Calculated properties

Q: What does r2SCAN give for the (211) face of YMnFe4 (F-43m)?
A: The γ_surf is 1.71 J/m^2.

Task: estimate the r2SCAN result for Na2LiTaNb2O6 (P63/mmc).
Answer: net spin moment 0.00 μB/atom

Task: estimate the r2SCAN+rVV10 result for Ta5Sn2Si (I4/mcm).
Answer: formation energy -0.24 eV/atom

Q: What does HSE06 give for CsCuHg5As4Se12 (I-4)?
A: The theoretical minimum direct band gap is 1.92 eV and the theoretical band-gap energy (incl. SOC) is 1.91 eV.

Q: What does r2SCAN, at 300 K with vibrations give for B-Ta2O5 (C2/c)?
A: The equilibrium volume at 300 K (r2SCAN + phonons) is 12.05 Å^3/atom.
In the lab, Ta2O5 (Pmmm) shows a volume of 12.73 Å³/atom (diffraction).

Q: What does Boltzmann equation in r2SCAN+rVV10 give for B2AsP (P-4m2) (temperature: 300)?
A: The mean phonon thermal conductivity κph at 300 K calculated using r2SCAN with van der Waals corrections is 410.9 W/(m K), the 300 K lattice thermal conductivity (LTC) in the lowest-κ direction from r2SCAN Boltzmann transport calculations is 340.91 W/(m K), the ratio of maximum to minimum directional lattice thermal conductivity at 300 K from the Boltzmann transport equation with the r2SCAN functional is 1.31, the mean fractional phonon linewidth at T = 300 K from r²SCAN Boltzmann transport calculations is 0.10 % and the r2SCAN BTE coherent share of κ_lat at 300 K is 0.03 %.

Q: What does HSE06 give for Tl2Ta4O11 (C2/c)?
A: The theoretical minimum direct band gap is 3.36 eV.

Q: What does r2SCAN+rVV10 give for In2Al2SnTe4 (C2)?
A: The bulk modulus B is 30 GPa.

Task: estimate the r2SCAN result for Ti3W2Zn (P4/mmm).
Answer: formation energy -0.04 eV/atom

Task: estimate the r2SCAN result for Mg3MoO6 (R3).
Answer: net spin moment 0.00 μB/atom

Q: What does HSE06 give for NaCaPbInSe4 (Imma)?
A: The theoretical minimum direct band gap is 0.99 eV.

Task: estimate the DD-RSH-CAM with spin-orbit coupling result for strontium metagermanate (P-1).
Answer: theoretical band gap Eg 7.44 eV
In the lab, SrGeO3 (cubic perovskite, Pm-3m) shows a band gap of 2.7 eV.

Task: estimate the r2SCAN result for the (105) face of MnAlSi (I4mm) (NSP calculation) (remark: may be polar).
Answer: γ_surf 2.37 J/m^2

Task: estimate the r2SCAN result for HfIr3H (P4mm).
Answer: formation energy -0.64 eV/atom

Q: What does r2SCAN+rVV10 give for KNaMgGeO4 (Pca21)?
A: The D_calc is 3.35 g/cm^3, the energy relative to competing phases is 3 meV atom⁻¹ and the E_coh is 4.66 eV/atom.

Task: estimate the r2SCAN result for Si3O6At (C2/m).
Answer: mean atomic volume 19.7 Å^3/atom